Within GFN1-xTB (tight binding), In₂AlP₃ (No. 156) ([0001] axis strained uniaxially by +0.8%) is found to have an energy difference ΔE with respect to the unstrained lattice of 0.441 meV per atom and an applied uniaxial stress (σ > 0 for tension) of 0.749 GPa.
LaB₂ (No. 191) (biaxially strained by +3% in the (112̄0) plane) was studied in DFT (PBE) (remark: doubtful), where its energy difference ΔE with respect to the unstrained lattice equals 4.203 meV per atom.
Within DFT (PBE), YTaO₄ (No. 12) is found to have a heat of formation of -3.23 eV atom⁻¹. When YTaO4 (M' monoclinic, P2/c) is measured, the formation enthalpy is -2067 kJ/mol (powder, 298 K, oxide melt solution calorimetry with literature oxide enthalpies).
TiVCN (No. 156) (in the TiNbCN lattice) was studied in DFT (PBE), where its DOS within ~0.2 eV of EF equals 0.713 states/eV per atom, its average Fermi velocity equals 2.152 10⁵ m/s, its DOS spin polarization near EF equals 17.21 % and its maximum local spin moment equals 0.597 μB.
Mn₂ZnCuIn₈ (No. 89) was studied in MACE-MPA-0 (machine-learned potential), where its heat of formation equals 0.04 eV atom⁻¹.
Within GLLB-SC, Ba2Zr6BCl17 (I4/m) is found to have a theoretical minimum direct band gap of 2.010 eV.
MnCoNi₆ (No. 12) (biaxially strained by -0.5% in the (001) plane) was studied in DFT (PBE), where its total magnetic moment per atom equals 1.08 μB/atom.
An isolated sheet of NiBr₂ (+1% in-plane uniaxial strain perpendicular to the shortest lattice vector) was studied in DFT (PBEsol), where its maximum local spin moment equals 1.335 μB, its energy difference ΔE with respect to the unstrained lattice equals 0.488 meV per atom and its 2D uniaxial stress σ (positive in tension) equals 0.478 N/m.